As measured, B2 Ca3 O6 (R-3c) has a volume of 11.60 Å³/atom (diffraction). We ran PBEsol, at 300 K with vibrations on B2 Ca3 O6 (R-3c) and found that its volume at 300 K with vibrations by PBEsol is 11.56 Å³ per atom.